1. TlBiTe2 [R-3m]: RPBE V/N 38.4 Å3/atom
2. Li$_3$Al$_2$ [R$\bar{3}$m]: optB88-vdW V/N 16.1 Å3/atom
3. Pb5Ge3O11 [P3]: revPBE+D3 (remark: D3 may have made this false) E$_{form}$ -1.39 eV/atom
4. tetragonal barium tungstate: LDA unit cell dimension a 5.546 Å, c lattice constant 12.278 Å; vs measured: a = 5.64, c = 12.689 Å (tetragonal)
5. L10 iron platinum [P4/mmm]: r2SCAN E$_{form}$ -0.34 eV/atom; vs measured: formation enthalpy = -45.9 kJ/mol (give or take 0.02)
6. gamma-silver tungsten oxide, structure relaxed at the r²SCAN level: an optimally tuned hybrid with spin-orbit coupling calculated E$_g$ (direct) 4.70 eV; vs measured: band gap = 3.21 eV (powder, diffuse reflectance)
7. triclinic ruthenium tetraphosphide: HSE06+D3 calculated electronic band gap 1.95 eV; vs measured: band gap = 0.64 eV (h, triclinic, powder, 400 to 550 K, thermal gap, twice the resistivity activation energy, resistivity vs temperature)
8. spinel CdFe2O4 [Fd-3m]: rev-vdW-DF2 unit cell dimension a 8.713 Å; vs measured: a = 8.69 Å (cF56)
9. zinc blende boron phosphide: rVV10 E$_{form}$ -0.43 eV/atom; vs measured: formation enthalpy = -115 kJ/mol (give or take 0.024, from β-rhombohedral boron and white phosphorus, at 298 K, by fluorine combustion calorimetry)
10. chromium monoboride [Cmcm], structure relaxed at the r²SCAN level: RPA atomisation energy per atom 5.09 eV/atom
11. nickel chromite [Fd$\bar{3}$m]: rVV10 V/N 10.4 Å3/atom; vs measured: volume = 10.24 Å³/atom (302 K, diffraction)
12. Cr$_5$Ge$_3$ [I4/mcm]: revTPSS E$_{form}$ -0.07 eV/atom
13. kesterite-type CZGSe: r2SCAN+D4 E$_{form}$ -0.43 eV/atom
14. LuCoC$_2$ [Amm2]: vdW-DF-cx unit cell dimension a 3.393 Å, b-axis lattice constant 4.452 Å, c lattice constant 5.897 Å; vs measured: a = 3.421, b = 4.488, c = 5.989 Å (295 K, powder X-ray diffraction, on the paper's own axes)
15. TmPt3 [Pm-3m]: HSE06 unit cell dimension a 4.049 Å; vs measured: a = 4.04 Å (diffraction)
16. rock salt titanium monocarbide: PBE E$_{form}$ -0.83 eV/atom; vs measured: formation enthalpy = -184.5 kJ/mol (298 K)
17. rock salt europium monosulfide: optB86b-vdW (remark: without LO-TO splitting) highest phonon wavenumber at q = 0 (without LO–TO splitting) 214 1/cm; vs measured: zone-centre TO phonon = 178.4 cm⁻¹ (cubic, IR measurement)
18. tetragonal BiOI [P4/nmm]: HSE06+D3 E$_{form}$ -1.00 eV/atom
19. aluminum arsenide: PBE P-wave velocity 5.79 km/s, transverse sound speed c$_T$ 3.33 km/s, Debye temperature T$_D$ 382 K; vs measured: longitudinal speed of sound = 5.7 km/s (approximate, derived from GaAs/AlAs superlattice line frequencies with elastic model, along growth axis, Raman folded acoustic phonons), Debye temperature = 416 K (single crystal)
20. Nb2CAs MAX phase [P63/mmc]: OFR2 (remark: the same as without the splitting, since it is a metal in OFR2) maximum Gamma-point phonon wavenumber with the LO-TO correction 605 1/cm
21. perovskite potassium nickel trifluoride: PBEsol, Reuss's bound at 300 K, on the crystal relaxed again in that bulk modulus B 80 GPa; vs measured: bulk modulus = 85 GPa (from the measured elastic constants of Rousseau et al. 1974)
22. nickel monoxide [Fm$\bar{3}$m]: rev-vdW-DF2 bulk modulus B 205 GPa; vs measured: bulk modulus = 199 GPa (bunsenite, isothermal, XRD compression)
23. alpha-KHF2 [I4/mcm]: r2SCAN unit cell dimension a 5.607 Å, c lattice constant 6.711 Å; vs measured: a = 5.67, c = 6.81 Å (tetragonal)
24. type-I clathrate K$_4$Si$_{23}$: r2SCANh unit cell dimension a 10.278 Å; vs measured: a = 10.3 Å (diffraction)
25. tellurium tetrachloride [C2/c]: PBE (remark: it relaxed far from the starting structure) V/N 40.0 Å3/atom; vs measured: volume = 30.23 Å³/atom (diffraction)
26. cerium hexaboride [Pm$\bar{3}$m]: optB88-vdW c$_{33}$ 474 GPa, c$_{44}$ 78.9 GPa, c$_{66}$ 78.9 GPa; vs measured: C44 = 79 GPa (CsCl-type)
27. spinel CoCr2O4 [Fd-3m]: PBE static dielectric constant 17.4
28. rhombohedral boron carbide: HSE06 modulus of elasticity in shear (isotropic) 190 GPa, polycrystalline Young's modulus E 451 GPa, isotropic Poisson ratio ν 0.187, c$_{11}$ 531 GPa, c$_{12}$ 119 GPa, c$_{13}$ 75.7 GPa; vs measured: shear modulus = 188 GPa (ceramic, hot pressed, 21.7 wt% C), Young's modulus = 448 GPa (rhombohedral), Poisson's ratio = 0.188 (ceramic, hot pressed, 0.8% voids)
29. fluorite-type LuH2 [Fm-3m]: revPBE+D3 E$_{form}$ -0.72 eV/atom; vs measured: formation enthalpy = -208 kJ/mol
30. zircon-type holmium orthovanadate, structure relaxed at the r²SCAN level: RPA bulk modulus B 144 GPa; vs measured: bulk modulus = 143 GPa (powder, high-pressure X-ray diffraction in argon)
31. cubic lanthanum dihydride: rev-vdW-DF2 unit cell dimension a 5.634 Å; vs measured: a = 5.667 Å (fluorite, X-ray diffraction)
32. praseodymium dihydride [Fm$\bar{3}$m]: OFR2 V/N 13.9 Å3/atom; vs measured: volume = 13.99 Å³/atom (diffraction)